formula & symmetry & system & theory & remark & result & lab value \\
\hline
Sr5CrN5 & C2/m & - & r²SCAN+rVV10 & - & lattice contribution to the thermal conductivity at 300 K, maximized over direction (Boltzmann equation, r2SCAN functional) 4.90 W/m-K & - \\
Ca3BN3 & P4/mmm & - & strained cells' levels (r²SCAN, without spin-orbit coupling) & - & deformation potential E_def of the valence band 2.9 eV & - \\
ScNiIrSi3(110) surface & I4/mmm & NM calculation & DFT-r2SCAN & - & specific surface energy 1.9 J/m² & - \\
InSiTe3 & P-31m & - & HSE06+D3 & - & theoretical minimum direct energy gap 1.25 eV; theoretical fundamental gap including spin–orbit effects 0.64 eV; ρ_calc 6.01 g/cc; energy relative to competing phases -61 meV per atom & - \\
Sr2YAg5Se6 & C2/m & - & AMSET (on r²SCAN's bands) & - & photodiode electron mobility μn 39.0 cm²/Vs; hole mobility in the photodiode 13.3 cm²/Vs & - \\
PbBrF & P4/nmm & - & DFT-r2SCAN & - & mean atomic volume 23 Å³/atom & volume 22.10 Å³/atom (diffraction) \\
Rh3Al4 & R-3m & - & r²SCAN+D4 & - & mean atomic volume 14 Å³/atom & - \\
Mg2SeS & P-4m2 & - & harmonic phonons in HSE06 (as a correction to r²SCAN's) & - & HSE06 mean phonon frequency ⟨ω⟩ 218 1/cm; zero-point vibrational energy calculated with HSE06 40.6 meV per atom; HSE06 frequency of the softest primitive-cell-doubling mode (negative values denote imaginary frequencies) 61.3 1/cm; upper limit of the phonon spectrum calculated with HSE06 393 1/cm & - \\
Rb2AgNbSe4 & Fddd & - & DD-r²SCANH with spin-orbit coupling & - & bandgap difference (lowest direct − fundamental, DD-r2SCANH) 0.03 eV & - \\
BaYAgTe3 & Cmcm & - & r²SCAN+rVV10 & - & E_f -1.5 eV per atom & - \\
CaAu3In3 & Pmmn & - & DFT-r2SCAN & - & net spin moment 0.0 Bohr magnetons per atom & - \\
Sc6CoSb2 & P-62m & - & DFT-r2SCAN & - & shear modulus of elasticity 46 GPa; modulus of elasticity in tension 116 GPa & - \\
Zn2In2O5 & R3m & - & DFT-r2SCAN & - & E_f -1.7 eV per atom & - \\
Chevrel-phase Mo3Te4 & - & - & r²SCAN+rVV10 & - & ρ_calc 7.40 g/cc; energy relative to competing phases -29 meV per atom; cohesive energy (E_coh) 4.29 eV per atom; DOS(EF) 0.37 per eV per atom & - \\
Ca2Pt6Si & P63/mmc & - & DFT-r2SCAN & - & net spin moment 0.0 Bohr magnetons per atom & - \\
Hf2VIr3(01-12) surface & R-3m & - & DFT-r2SCAN & - & specific surface energy 2.5 J/m² & - \\
Ba3LaTl4(110) surface & P4/mmm & - & DFT-r2SCAN & - & specific surface energy 0.5 J/m² & - \\
Zn2GeSe4 & I-42m & - & G₀W₀@r²SCAN (with r²SCAN's spin-orbit coupling added) & - & theoretical direct bandgap Eg,dir (G0W0 with SOC) 2.76 eV; smallest vertical gap minus band gap by single-shot GW including spin-orbit effects 0.00 eV & - \\
Tc8Rh(411) surface & I4/mmm & - & DFT-r2SCAN & - & specific surface energy 2.7 J/m² & - \\
Cu2CdSnTe3Se(021) surface & Cm & - & r²SCAN+rVV10 & may be polar & specific surface energy 0.5 J/m² & - \\
BaSi7P10 & P1 & - & DD-r²SCANH with spin-orbit coupling & - & theoretical bandgap energy 1.4 eV & - \\
Sc7NCl12 & R-3 & - & DFT-r2SCAN & - & mean atomic volume 21 Å³/atom & - \\
Mo12NiSi3 & Pmmm & - & r²SCAN+rVV10 & - & shear modulus of elasticity 142 GPa; modulus of elasticity in tension 362 GPa & - \\
CsPbLaF6 & Imm2 & - & DFT-r2SCAN & - & compression modulus 59 GPa & - \\